Simulation summary

Boltzmann equation in r²SCAN predicts that Gd₅Y₃O₁₂ (gadolinium yttrium oxide) (I2₁2₁2₁) (remark: without scattering by spins) has a max-to-min anisotropy ratio of the phonon thermal conductivity at 300 K from r²SCAN BTE calculations of 1.04, a 300 K lattice thermal conductivity (LTC) in the lowest-κ direction from r2SCAN Boltzmann transport calculations of 9.53 W m⁻¹ K⁻¹, a directionally averaged lattice thermal conductivity κL at 300 K from the r2SCAN phonon BTE of 9.76 W m⁻¹ K⁻¹ and a direction-averaged κL (r2SCAN, 300 K, 20 nm grains) of 2.5 W m⁻¹ K⁻¹.
r²SCAN predicts that ScTi₄N₄ (scandium titanium nitride) (I4/m) has a mean atomic volume of 10.9 Å³/atom.
r²SCAN predicts that ZnBeSi₂N₄ (I4̄) has a B0 of 224 GPa.
r²SCAN+rVV10 gives In₂SeS₂ (I4₁md) a net spin moment of 0.00 μB/atom.
r²SCAN gives TiIrBe2 (Fm-3m) a mean atomic volume of 11.3 Å³/atom.
GGA-PBEsol predicts that barium polonide (Fm3̄m) has a heat of formation of -1.56 eV per atom.
r²SCAN gives the (101) surface plane of β-cristobalite-type germanium dioxide (I4̄2d) a surface formation energy of 0.65 J m-2.
r²SCAN gives ScTi₄B₆C₂ (R3̄m) a heat of formation of -1.02 eV per atom.
r²SCAN predicts that Y₅Sn₂Te₅ (yttrium tin telluride) (I4/mmm) has a mean atomic volume of 29.8 Å³/atom.
Boltzmann equation in the hybrid HSE06 gives schiavinatoite (NbBO₄) (temperature: 300) an orientation-averaged phonon thermal conductivity at 300 K calculated with the HSE06 hybrid functional of 40.5 W m⁻¹ K⁻¹, a lowest principal lattice thermal conductivity (LTC) at 300 K from an HSE06 phonon BTE calculation of 35.98 W m⁻¹ K⁻¹, a highest-to-lowest directional ratio of lattice thermal conductivity κl at 300 K obtained by solving the BTE with HSE06 of 1.38, an avg. phonon linewidth/frequency (300 K, BTE, HSE06) of 0.62 % and a wave-like tunneling fraction of κL at 300 K from the Boltzmann transport equation with HSE06 of 1.27 %.
r²SCAN predicts that AlVO4 (Imma) has a net spin moment of 0.00 μB/atom.
r²SCAN gives the (101̄1) surface plane of Hf₃₁C₁₆N₁₆ (R3m) a surface formation energy of 1.66 J m-2.
r²SCAN gives Mg₂Ni₄SnSb (magnesium nickel tin antimonide) (P4/mmm) a heat of formation of -0.22 eV per atom.
r²SCAN predicts that the (101) surface of Sc4GaGe3O4 (P-42m) has a surface formation energy of 1.12 J m-2.
HSE gives CaLa₂C₆ (calcium lanthanum carbide) (P2₁/c) a calculated minimum vertical gap between the valence and conduction bands of 2.27 eV.
r²SCAN gives TiPd₅Hg₂ intermetallic (Immm) a heat of formation of -0.31 eV per atom.
r²SCAN+U predicts that Na₁₄Cu₇Ti₅Sn₂O₂₈ (C2/m) has an energy relative to competing phases of 33 meV/atom.
GGA-PBEsol gives Y4PtAu3Sn4 (P-43m) a net spin moment of 0.00 μB/atom.
r²SCAN gives ErCo₂Zn₂C (erbium cobalt zinc carbide) (P4/mmm) a modulus of rigidity of 84 GPa and a Young's modulus E of 214 GPa.
r²SCAN+rVV10 gives TmAgSn (F-43m) a B0 of 85 GPa.
r²SCAN gives BaMg₆Si₂As₂ (I4/mmm) a mean atomic volume of 23.4 Å³/atom.
In experiments on CuGaO2 (R-3m), the volume is 11.32 Å³/atom (diffraction). r²SCAN+U gives copper gallium oxide (I4̄m2) a mean atomic volume of 13.5 Å³/atom.
r²SCAN+rVV10, harmonic gives silicon tetrafluoride (I4/mmm) a min. optical phonon freq. at Γ (DFT-r2SCAN, neg. if imag.) of 167 cm⁻¹, a r2SCAN wavenumber of the highest optical mode at Γ excluding the non-analytical term of 1017 cm⁻¹, a r2SCAN frequency of the softest cell-doubling mode (imaginary shown as negative) of -61 cm⁻¹, a frequency of the leading phonon instability in r²SCAN (negative, 0 if no mode is unstable) of -61 cm⁻¹ and a highest r2SCAN phonon frequency of 1123 cm⁻¹.
HSE predicts that CsBaCuO₂ (cesium barium copper oxide) (Pnma) (temperature: 300) has a lattice part of the thermal conductivity parallel to c at 300 K (Boltzmann transport theory, HSE06 hybrid DFT) of 1.73 W m⁻¹ K⁻¹.